{"formula": "HgIn2Se2Te2", "sg": "C2", "case": "substitutional Pb on the In site (site 1 of 2), 1 out of 10", "xc": "HSE", "remark": "doubtful", "calculated largest spacing between adjacent energy levels near the Fermi level [eV]": 0.443, "M_tot per cell [μB]": 1}
{"formula": "NaBa4B3N6", "sg": "Im-3m", "case": "O substituting for N, 1 in 12", "xc": "r²SCAN", "calculated largest spacing between adjacent energy levels near the Fermi level [eV]": 2.237, "calculated HOMO-LUMO gap [eV]": 0.000}
{"formula": "W2Mo2STe7", "sg": "P3m1", "case": "neutral Te vacancy (site 3 of 7), cell size N_atoms = 36", "xc": "HSE", "calculated largest spacing between adjacent energy levels near the Fermi level [eV]": 0.264, "calculated HOMO-LUMO gap [eV]": 0.264}
{"formula": "B4PAsSb2", "sg": "I-42m", "xc": "WC", "calculated largest spacing between adjacent energy levels near the Fermi level [eV]": 0.719, "calculated HOMO-LUMO gap [eV]": 0.719}
{"formula": "rhombohedral indium oxide", "xc": "HSE", "calculated largest spacing between adjacent energy levels near the Fermi level [eV]": 2.732, "calculated HOMO-LUMO gap [eV]": 2.732, "measured": "optical gap = 3.7 eV (corundum (α))"}
{"formula": "Al3B2As5", "sg": "Cm", "xc": "r²SCAN", "calculated largest spacing between adjacent energy levels near the Fermi level [eV]": 1.017, "calculated HOMO-LUMO gap [eV]": 1.017}
{"formula": "beta-yttrium disilicate", "case": "substitutional Te on the Si site, 1 out of 6", "xc": "GGA-PBEsol", "calculated largest spacing between adjacent energy levels near the Fermi level [eV]": 3.417, "calculated HOMO-LUMO gap [eV]": 3.417}
{"formula": "Ga2TeSe", "sg": "P-6m2", "xc": "r²SCAN+D3(BJ)", "calculated largest spacing between adjacent energy levels near the Fermi level [eV]": 0.588, "calculated HOMO-LUMO gap [eV]": 0.588, "measured": "GaTe0.5Se0.5 (alloy, monoclinic, C2/m): band gap = 1.8 eV (nanostructure, photoluminescence)"}